Computed values

ZrMoN2 [R-3m, #166], shear strain of +5.4% between the [11-20] and [0001] directions
functional: GGA-PBEsol
density of states within about 0.2 eV of the Fermi energy: 0.552 states/eV per atom
average band velocity magnitude at EF: 4.723 10⁵ m/s

ordered CuIn0.5Al0.5Se2 [I-4, #82], under uniaxial strain of -3% in the [100] direction
functional: PET-OMat-S (machine-learned potential)
strain energy: 2.564 meV atom⁻¹
tension-positive uniaxial stress: -1.127 GPa

altaite (PbTe), under biaxial strain of -1.5% in the (110) plane, other dimensions fixed
functional: LDA
remark: doubtful
relative permittivity εr (electronic contribution, averaged over directions): 29.88
polarization-averaged long-wavelength refractive index: 5.466
observed: unstrained PbTe (Fm-3m): refractive index = 5.5 (infrared, over 3.5-40 um); unstrained PbTe (cubic, Fm-3m): electronic permittivity = 33

Sr3SnO4, sheet
functional: GGA-PBE
remark: doubtful
conduction band minimum below the vacuum level: 2.38 eV

Cu2CoSnS4 [C2, #5], in the Cu2CoSnSe4 lattice
functional: GGA-PBEsol
maximum atom-resolved spin moment: 2.127 Bohr magnetons

calcite-type NaNO3, shear strain of +1.5% between the [0001] and [11-20] directions
functional: HSE06@PBE
calculated direct band gap: 5.500 eV

HfN [Fm-3m, #225], in the TiN lattice
functional: GGA-PBE
bulk modulus: 553 GPa
observed: unstrained HfN (rock salt, Fm-3m): bulk modulus = 306 GPa

PtAgCuAl [Pmmm, #47]
functional: MACE-MPA-0 (machine-learned potential)
bulk modulus: 151 GPa

In6TeSSe4, ultrathin sheet, uniaxially strained in-plane by +3.2%, normal to a shortest lattice vector, remaining dimensions unchanged
functional: HSE06@PBE
remark: doubtful
ionization energy: 6.16 eV

Ga5AlN6 [Cm, #8]
functional: SevenNet-l3i5 (machine-learned potential)
remark: without LO-TO splitting
highest-frequency Γ mode without LO–TO splitting: 708 1/cm

Sc5SbSe9, ultrathin sheet
functional: LAK
remark: doubtful: it includes the strain energy of another functional's geometry
enthalpy of formation: -1.49 eV per atom

HfZr6RuN8 [P2/m, #10]
functional: r²SCAN
density of states within about 0.4 eV of the Fermi energy: 0.317 states/eV per atom

In2Cu [Fm-3m], +1.6% uniaxial strain along [001]
functional: PET-OMat-S (machine-learned potential)
volume per atom: 21.7 Å³ per atom

Ru3Rh [R-3m, #166]
functional: PET-OMat-S (machine-learned potential)
volume per atom: 13.9 Å³ per atom

Heusler LiPd2Ge
functional: GGA-PBE
density: 8.632 g cm⁻³
mean distance to the closest neighbouring atom: 2.634 angstrom
lattice parameter a: 6.082 angstrom
avg. NN distance at the Pd site (8 neighbors): 2.634 angstrom
observed: a = 6.008 Å (Heusler L21, 300 K, powder XRD)

SnGe [F-43m], at 3 GPa
functional: GGA-PBE
volume per atom: 28.2 Å³ per atom